DFT results

Ga2Al3BAs6 (Cm), +2.4% biaxial strain in the (010) plane, other dimensions held | EV93 | calculated Eg (direct): 0.677 eV
Pb₃HgSe₄ (P1) | AM05 (remark: doubtful: it includes the strain energy of another functional's geometry) | formation energy: -0.47 eV atom⁻¹
Hf3Ru (Pm-3n), on the lattice of Nb3Ru | DFT (PBEsol) | electronic density of states near the Fermi level (within about 0.2 eV): 1.076 states/eV per atom
Ce5P4S (Immm) | DFT (PBEsol) | average volume per atom: 23.1 A^3/atom
Sr6AgIn (I4/mmm), +1.5% uniaxial strain along [110], other dimensions held | AM05 | electronic density of states near the Fermi level (within about 0.2 eV): 0.942 states/eV per atom
Ti₅Ta (P6̄2m), uniaxially strained by -2.4% along [0001] | DFT (PBEsol) | electronic density of states near the Fermi level (within about 0.2 eV): 1.502 states/eV per atom | energy difference ΔE with respect to the unstrained lattice: 5.305 meV per atom | uniaxial normal stress (compression negative): -3.810 GPa
LuSc₃In₂F₁₄ (Imm2) | N12-SX | calculated band gap Eg: 5.08 eV
Pb5S2Se2Te (R3m) | HSE06 hybrid DFT | calculated Eg (direct): 0.888 eV
ScHfCoNi (F4̄3m), strained +2.25% in shear between [001] and [110] | optB86b-vdW | electronic density of states near the Fermi level (within about 0.2 eV): 0.858 states/eV per atom | ⟨vF⟩: 4.094 10⁵ m/s
alpha-tellurium dioxide (P4₁2₁2) | SCAN+rVV10 | average volume per atom: 14.4 A^3/atom [experiment: volume = 14.66 Å³/atom (diffraction)]
ZnHfO3 (R-3), on the lattice of ZnTiO3 | PET-OMat-S (machine-learned potential) | VRH shear modulus G: 53.67 GPa | VRH Young's modulus: 149.9 GPa | elastic stiffness coefficient c11: 366.8 GPa | elastic stiffness coefficient c12: 260.2 GPa | elastic stiffness coefficient c13: 186.0 GPa | elastic stiffness coefficient c33: 261.4 GPa
CrB-type zirconium monosilicide, uniaxially strained by -1% along [001] | HSE06 hybrid DFT | average volume per atom: 17.4 A^3/atom [experiment: unstrained ZrSi (Cmcm): volume = 17.49 Å³/atom (diffraction)]
UGe₂ (uranium digermanide) (Cmmm) | DFT (PBEsol) | average volume per atom: 19.2 A^3/atom
Fe3In2B2 (Cmmm) | PBEsol+DMFT | largest lasting magnetic moment of any d shell in the paramagnetic regime: 1.987 μB | maximum short-time (τ = 0) d-shell moment: 2.365 μB | mass enhancement factor: 3.358
Ti₂CrCoPt₂Al₂ (Pmmm), uniaxially strained by +1.5% along [100] | DFT (PBEsol) | lattice parameter a: 4.218 Å | unit cell dimension b: 4.271 Å | unit-cell parameter c: 6.053 Å | crystallographic density Dx: 9.909 g/cc | mean nearest-neighbour distance: 2.587 Å | distance from aluminum to the closest atom in its first coordination shell: 2.582 Å
CrCo₈ (I4/mmm) | PET-OMat-S (machine-learned potential) | average volume per atom: 10.9 A^3/atom